Calculated properties

| compound | space group | system | method | remark | result | experimental value |
|---|---|---|---|---|---|---|
| WFe5 | P-62m, #189 | - | PBEsol+DMFT | - | maximum long-time d-shell magnetic moment in the paramagnetic phase 0.439 μB; instantaneous d-shell moment (maximum over sites) 1.849 μB; quasiparticle mass enhancement factor m*/mb 1.536 | - |
| In8As7Sb | P-4m2, #115 | - | GAM | - | calculated band gap 0.00 eV | - |
| Hf2IrSi2 | C2/m, #12 | pressure: 4 GPa | r²SCAN | - | average DOS within approximately ±0.2 eV of the Fermi level 0.416 states/eV per atom | - |
| Cu2GeSSe2 | Cmc21 | - | HSE06 | - | unit-cell parameter a 11.68 Å; length of lattice vector b 6.716 Å; lattice parameter c 6.351 Å; theoretical density 5.198 g/cm³; average nearest-neighbour interatomic distance 2.313 Å; shortest Cu–neighbor distance in the first coordination shell 2.307 Å | - |
| La6MoO12 | R-3, #148 | - | GW (G₀W₀@HSE06) | - | calculated band gap 4.52 eV | - |
| SrMg5Bi4 | P-3m1, #164 | - | HSE06 | - | calculated band gap 0.61 eV | - |
| La3Zn4Si2 | P-62m | - | PET-OMAD-S (machine-learned potential) | - | formation energy from the elements -0.52 eV/atom | - |
| Au6Al | R-3, #148 | pressure: 20 GPa | r2SCAN+D3(BJ) | - | average DOS within approximately ±0.2 eV of the Fermi level 0.272 states/eV per atom | - |
| NiPd3 | Cmmm, #65 | - | HSE06 | - | frequency of the lowest Γ-point optical mode (negative values denote imaginary frequencies) 64.81 cm^-1 | - |
| minrecordite (CaZnC2O6) | - | - | r²SCAN | - | frequency of the lowest Γ-point optical mode (negative values denote imaginary frequencies) 132.8 cm^-1; direction-averaged optical dielectric constant 2.905; zero-frequency electronic refractive index (directional average) 1.704; double refraction (ne − no) -0.200 | refractive index = 1.55 (minrecordite, at 589 nm, along c) |
| Cu4Sb6N12O | I-43m, #217 | - | PBEsol | - | average DOS within approximately ±0.4 eV of the Fermi level 0.676 states/eV per atom | - |
| NaLiCuF6 | P-31c, #163 | - | HSE06 | - | magnetization M 0.11 μ_B/atom | - |
| Ti8C2N3 | C2/m, #12 | pressure: 12 GPa | WC | - | average DOS within approximately ±0.4 eV of the Fermi level 0.492 states/eV per atom | - |
| CaAuAs | P-6m2 | - | PBEsol | - | R(589 nm) 46.10 %; optical constant n at 589 nm 3.637; imaginary part of the refractive index at 589 nm 2.343; optical constant n at 193 nm 1.653; imaginary part of the refractive index at 193 nm 1.792 | - |
| CClN | Pmmn, #59 | pressure: 3 GPa | r2SCAN+D3(BJ) | - | calculated Eg (direct) 6.087 eV | - |
| C7H4Cl2Se | P21/m, #11 | - | rVV10 | doubtful | electron effective mass m* 4.81 m_e | - |
| AuCu2GeTe4 | I-42m | +1% biaxial strain in the (001) plane | PBEsol | - | average DOS within approximately ±0.2 eV of the Fermi level 0.449 states/eV per atom; strain energy 0.941 meV atom⁻¹; avg. in-plane stress (+ = tension) 0.544 GPa | - |
| Sr2LaTaO6 | R-3, #148 | - | DD-r2SCANH | - | calculated Eg (direct) 6.319 eV; median ħω of optical transitions 10.84 eV | - |
| SrLiP | P63/mmc, #194 | - | PBEsol | - | formation energy from the elements -1.00 eV/atom | - |
| C24H12 | P21/c | at 6 GPa | HSE06+D3 | - | calculated Eg (direct) 2.901 eV | C24H12 (P21/c): optical gap = 2.8 eV (film, 100 nm, electron energy-loss spectroscopy) |
| InAlPAs | Pmm2 | - | PBEsol | - | mean atomic volume 24.1 Å3/atom | - |
| Zr3Ti3Sn2Si | P-62m, #189 | - | optB88-vdW | doubtful: it includes the strain energy of another functional's geometry | formation energy from the elements -0.58 eV/atom | - |
| InAlAs2 | P3m1 | -1% biaxial strain in the (11-20) plane | HSE06 | - | frequency of the lowest Γ-point optical mode (negative values denote imaginary frequencies) 56.52 cm^-1 | - |
| In4NSb3 | R3m, #160 | - | r²SCAN | - | average DOS within approximately ±0.2 eV of the Fermi level 0.158 states/eV per atom | - |